Computed values

alpha-tin in Fd-3m
functional: PET-OMAD-S (machine-learned potential)
remark: without LO-TO splitting
top optical phonon: 183 cm-1
lab value: Sn (alpha-Sn, diamond structure, Fd-3m): highest zone-centre phonon = 197 cm⁻¹ (film, Raman spectroscopy)

ReSeTe in P-6m2
functional: DFT (LDA)
density of states within about 0.2 eV of the Fermi level: 0.984 states/eV per atom
largest spin moment on one atom: 0.000 μB

Ti3Cr3Al2C4 in P-3m1, lattice parameters set to Ti3Ta3Al2C4 values
functional: DFT (PBE)
density of states within about 0.4 eV of the Fermi level: 0.667 states/eV per atom
spin polarisation near the Fermi level: 40.66 %
largest spin moment on one atom: 1.664 μB

MgPbF6 in P4/mmm
functional: PBE+D3(BJ)
remark: doubtful
density of states within about 0.2 eV of the Fermi level: 0.388 states/eV per atom

HfZrC2 in R-3m, (0001)-plane biaxial strain: +3%, cell clamped out of plane
functional: DFT (PBE)
mean distance to the nearest neighbour: 2.383 Å
shortest distance from Zr to its first shell of neighbours: 2.394 Å
longest distance from Zr to its first shell of neighbours: 2.398 Å

CoZnO2 in P3m1, (0001)-plane biaxial strain: +2.4%, cell clamped out of plane
functional: DFT (PBEsol)
mean distance to the nearest neighbour: 1.978 Å
shortest distance from Co to its first shell of neighbours: 1.949 Å
longest distance from Co to its first shell of neighbours: 1.992 Å

In3BP4 in P-43m
functional: DFT (PBE)
remark: doubtful
hole mass (harmonic mean over directions): 0.508 m_e

BeMgO2 in P3m1
functional: SevenNet-0 (machine-learned potential)
elastic constant C44: 42.15 GPa
Poisson's ratio (Hill average): 0.337
longitudinal speed of sound in a polycrystal: 8.446 km/s
transverse speed of sound in a polycrystal: 4.190 km/s
elastic Debye temperature: 660.2 K

Ruddlesden-Popper Ba2ZrS4, (001) plane strained biaxially by -0.5%
functional: HSE06@PBE
theoretical smallest direct gap: 1.743 eV

t-tellurium
functional: DFT (LDA)
bulk modulus: 42 GPa
lab value: bulk modulus = 23 GPa (298 K)

MgCd2HgTe4 in Pm, -0.75% uniaxial strain along [010]
functional: DFT (PBEsol)
hole mass (harmonic mean over directions): 0.154 m_e
energy relative to the unstrained cell: 0.260 meV/atom
uniaxial stress, positive in tension: -0.294 GPa

Ga4As3P in P-43m
functional: DFT (r2SCAN)
mean electron mass: 0.07 m_e
lab value: GaP0.25As0.75 (alloy, F-43m): electron mass = 0.15 m_e (5.7e+18 carriers per cm³, 300 K, n-type, reflectivity and Faraday rotation)